DFT results

r2SCAN+rVV10 predicts that rhombohedral Li8PaO6 [R-3] (remark: the magnetic order is undecided) has a net magnetization of 0.00 μ_B/atom.

r2SCAN+U predicts that monoclinic Cr3O5 [C2/m] has a maximum local magnetic moment of 2.22 μ_B, a saturation magnetic polarisation J_s of 0.00 T, an absolute spin polarisation at the Fermi level of 0.0 % and an E(lowest non-FM order) − E(FM) of -23 meV per magnetic atom.

PBE+MBD predicts that triclinic C6Cl6 [P-1] (scheme: MBD, parts: molecules) has a V_atom (PBE+MBD) of 20.13 Å³/atom and a lattice energy E_latt at the PBE+MBD level of 72.6 kJ mol⁻¹.

HSE06 predicts that K2IrO3 [Immm] has a calculated energy gap of 0.00 eV.

r2SCAN gives Rb3Mn4CuP4 [Amm2] a maximum local magnetic moment of 4.02 μ_B, a saturation magnetic polarisation J_s of 0.00 T, an absolute spin polarisation at the Fermi level of 82 % and an E(lowest non-FM order) − E(FM) of -280 meV per magnetic atom.

PBE predicts that orthorhombic Sm3B2N4 [Immm] (remark: 4f moments left out) has a net magnetization of 0.00 μ_B/atom.

r2SCAN predicts that CuZn2GaS4 [I-4] has a formation energy of -0.84 eV per atom.

r2SCAN gives Na3AgSe2 [R-3c] a formation energy of -0.98 eV per atom.

r2SCAN linear response, mean field gives Rb2MnTiCl6 [C2/m] (transition: Néel) a mean-field T_N from linear-response exchange constants of 426 K.

PBE gives orthorhombic Sm2LuO4I [Cmcm] an atomic volume of 18.7 Å³/atom.

r2SCAN+U predicts that tetragonal K2CaCoF6 [P4/mmm] has a FM stabilisation energy with both spin configurations on a common structure of -12.7 meV per magnetic atom, a Δ(E_AFM − E_FM) per +1% volumetric strain of 0.51 meV per magnetic atom, a ratio of magnetic moment magnitudes, parallel to antiparallel spin order of 1.00, an excess volume ΔV/V of the FM configuration over the antiparallel configuration of 0.08 %, an absolute change in the FM–AFM energy difference for a 1% volume increase of 0.51 meV per magnetic atom and a magnitude of the critical volume strain for the energy crossover of the two magnetic orderings of 24.7 %.

r2SCAN+U+rVV10 gives monoclinic Cr2OF5 [C2] a ρ of 4.07 g/cm3 and a decomposition energy (negative if stable) of 56 meV atom⁻¹.

HSE06 gives SrY2TiO6 [P21] a calculated energy gap of 5.02 eV.

r2SCAN+rVV10 gives K2HgSe2 [Ibam] (no spin) a ρ of 4.55 g/cm3 and a cohesion energy of 2.58 eV per atom.

r2SCAN+rVV10 predicts that monoclinic Eu2PO3N [P21/m] has a formation energy of -2.57 eV per atom.

r2SCAN+rVV10 gives tetragonal GdRu2Si2 [I4/mmm] a maximum local magnetic moment of 7.10 μ_B, a saturation magnetic polarisation J_s of 1.01 T, an absolute spin polarisation at the Fermi level of 13 % and an E(lowest non-FM order) − E(FM) of 6 meV per magnetic atom. As measured, it has an ordered moment of 6.98 μB (tetragonal ThCr2Si2-type, for Gd, 5 K, neutron powder diffraction) and a saturation moment per atom of 1.4 μB (ThCr2Si2-type tetragonal, forced ferromagnetic, single crystal, 5 K, magnetization).